First-principles data

Q: What does HSE06 hybrid DFT give for OsGe [P2$_1$3]?
A: The theoretical band gap is 0.94 eV.

Q: What does rVV10 give for ordered Hf$_{0.5}$Zr$_{0.5}$STe [Cm] (+2% biaxial strain in the (100) plane) (remark: doubtful: the gap is so narrow that the bands may be crossed or inverted)?
A: The theoretical band gap is 0.03 eV.

Q: What does r2SCAN+D3(BJ)-ATM give for AuRbSeO$_2$ [C2/c]?
A: The theoretical band gap is 1.51 eV.

Task: estimate the DFT-LDA result for Ag$_2$Ca$_2$SeTeF$_2$ [P4mm].
Answer: theoretical band gap 0.69 eV

Q: What does M08-HX give for ordered Cs$_2$NaAs$_{0.5}$P$_{0.5}$ [P-6m2]?
A: The theoretical band gap is 2.14 eV.

Q: What does r2SCAN+SOC give for Pt$_3$Co [Pm-3m]?
A: The theoretical band gap is 0.00 eV.

Q: What does DFT (PBEsol) give for ordered Si$_{0.5}$Sn$_{0.5}$ [P6$_3$mc] (+2% biaxial strain in the (0001) plane, other dimensions held) (remark: doubtful: the gap is so narrow that the bands may be crossed or inverted)?
A: The theoretical band gap is 0.05 eV.

Task: estimate the DFT-LDA result for AlLaCO [R-3m].
Answer: theoretical band gap 0.35 eV

Q: What does r2SCAN+D3(BJ) give for CaRaBaSO$_6$ [F-43m]?
A: The theoretical band gap is 3.79 eV.

Q: What does DFT (PBEsol) give for CuCdSr$_4$P$_2$As$_2$ [Pm]?
A: The theoretical band gap is 0.00 eV.

Q: What does ωB97X give for C2I4S2 [P21/c]?
A: The theoretical band gap is 7.03 eV.

Q: What does HSE06 hybrid DFT give for CuAsN$_2$ [I-42d]?
A: The theoretical band gap is 1.61 eV.

Q: What does vdW-DF3-opt2 give for GeSc2Se4 [R3m]?
A: The theoretical band gap is 0.00 eV.

Task: estimate the M06-SX result for AlGaIn₄P₄Sb₂ [P1, No. 1].
Answer: theoretical band gap 0.88 eV

Task: estimate the HSE06 hybrid DFT result for Cs2Li2SnO4 [C2/m] (on the lattice of Rb2Li2SnO4).
Answer: theoretical band gap 4.94 eV

Q: What does r2SCAN meta-GGA give for Cu$_2$BaSiS$_3$Se [P1]?
A: The theoretical band gap is 1.66 eV.

Task: estimate the evGW0@r2SCAN result for Al$_3$PAsSb [C222] (-2% uniaxial strain along [010]).
Answer: theoretical band gap 1.59 eV

Q: What does DFT-LDA give for In4GaAl3P8 [I-4m2]?
A: The theoretical band gap is 1.15 eV.

Q: What does r2SCAN meta-GGA give for ZrMoN2 [P-6m2]?
A: The theoretical band gap is 0.00 eV.

Q: What does HSE12s give for MnP-type NiSi [Pnma] (remark: doubtful: it relaxed to a cell whose proportions differ from the given one's by over 8%)?
A: The theoretical band gap is 0.00 eV.
In the lab, NiSi (Pnma) shows a band gap of 0 eV (a metal, no gap).

Q: What does OFR2 give for MoWSe3Te [P3m1]?
A: The theoretical band gap is 0.82 eV.

Task: estimate the HSE06 hybrid DFT result for InAl3SbAs3 [P3m1] (-3% biaxial strain in the (10-10) plane).
Answer: theoretical band gap 0.95 eV

Task: estimate the HSEsol result for Hf$_4$N$_2$AsTe [P-6m2].
Answer: theoretical band gap 0.00 eV

Task: estimate the HSE06 hybrid DFT result for Sr$_3$GeN$_3$ [R-3].
Answer: theoretical band gap 0.81 eV

Q: What does CAM-B3LYP give for CaSeO$_4$ [Pmn2$_1$]?
A: The theoretical band gap is 9.06 eV.

Task: estimate the DFT-LDA result for TiPtTe4 [P-3m1].
Answer: theoretical band gap 0.00 eV

Q: What does HISS give for InAl4P2N3 [R3m]?
A: The theoretical band gap is 0.49 eV.

Q: What does HSE06@PBE give for B4P2AsSb [Pmm2]?
A: The theoretical band gap is 1.31 eV.

Task: estimate the MN15 result for BiLi₄RbCsSb [Pmm2] (at 2 GPa).
Answer: theoretical band gap 2.07 eV

Task: estimate the HISS result for Ge5S4Te [R-3m].
Answer: theoretical band gap 0.50 eV

Task: estimate the rev-vdW-DF2 result for Sn$_2$Pt$_2$La [I4/mmm].
Answer: theoretical band gap 0.00 eV

Q: What does HISS+SOC give for hexagonal perovskite BaNiO₃ (-3% [0001] uniaxial strain, lateral dimensions fixed)?
A: The theoretical band gap is 3.87 eV.